{"compound": "tetragonal Pb2TiZrO6", "space_group": "P4/mmm", "method": "r2SCAN", "hole mass (harmonic mean over directions) [m_e]": 0.474}
{"compound": "LiBiI4", "space_group": "Imma", "system": "+1% biaxial strain in the (001) plane", "method": "r2SCAN", "hole mass (harmonic mean over directions) [m_e]": 0.819, "energy relative to the unstrained cell [meV/atom]": 0.410, "mean in-plane stress, positive in tension [GPa]": 0.185}
{"compound": "rhombohedral ScBN2", "space_group": "R3m", "method": "r2SCAN", "remark": "doubtful", "hole mass (harmonic mean over directions) [m_e]": 0.723}
{"compound": "ScInSi2O7", "space_group": "C2", "system": "+1% biaxial strain in the (010) plane", "method": "PBE", "hole mass (harmonic mean over directions) [m_e]": 2.373}
{"compound": "alpha-cristobalite silica", "space_group": "P41212", "method": "PBEsol", "hole mass (harmonic mean over directions) [m_e]": 1.775}
{"compound": "rhombohedral As2Sb2S3Se3", "space_group": "R3m", "system": "at 1 GPa", "method": "PBE+D3(BJ)", "hole mass (harmonic mean over directions) [m_e]": 0.798}
{"compound": "AlTaO4", "space_group": "C2/m", "system": "+1.5% biaxial strain in the (001) plane", "method": "PBE", "remark": "doubtful", "hole mass (harmonic mean over directions) [m_e]": 3.140}
{"compound": "hexagonal HfSiC2", "space_group": "P63mc", "method": "vdW-DF-cx", "hole mass (harmonic mean over directions) [m_e]": 0.415}
{"compound": "monoclinic Y2Al3BN6", "space_group": "Cm", "system": "at 1.5 GPa", "method": "r2SCAN", "remark": "doubtful", "hole mass (harmonic mean over directions) [m_e]": 3.372}
{"compound": "LiLa2RuO6", "space_group": "P21/c", "system": "-2.25% biaxial strain in the (010) plane, other dimensions held", "method": "TPSS", "hole mass (harmonic mean over directions) [m_e]": 2.160, "largest spin moment on one atom [μB]": 1.900, "expt.": "unstrained LiLa2RuO6 (P21/c): ordered moment = 2.2 μB (for Ru, give or take 0.2, by neutron diffraction)"}
{"compound": "monoclinic tin tetrachloride (SnCl4)", "space_group": "P2/c", "method": "PBE+D3(BJ)", "remark": "doubtful", "hole mass (harmonic mean over directions) [m_e]": 2.006}
{"compound": "orthorhombic MoSeTe", "space_group": "Pmmn", "method": "PBE", "hole mass (harmonic mean over directions) [m_e]": 1.469}
{"compound": "orthorhombic lead zirconate (PbZrO3)", "space_group": "Amm2", "system": "ε_biax = +1% in the (001) plane", "method": "PBE", "hole mass (harmonic mean over directions) [m_e]": 0.635, "energy relative to the unstrained cell [meV/atom]": 2.096, "mean in-plane stress, positive in tension [GPa]": 2.430}
{"compound": "In2Sc3N5", "space_group": "R-3m", "method": "PBEsol", "hole mass (harmonic mean over directions) [m_e]": 0.401}
{"compound": "monoclinic Ga4Al2P5As", "space_group": "Cm", "system": "ε_biax = -2% in the (001) plane", "method": "r2SCAN", "hole mass (harmonic mean over directions) [m_e]": 0.346}
{"compound": "monoclinic ruthenium tetroxide (RuO4)", "space_group": "C2/c", "method": "rev-vdW-DF2", "remark": "doubtful", "hole mass (harmonic mean over directions) [m_e]": 4.449}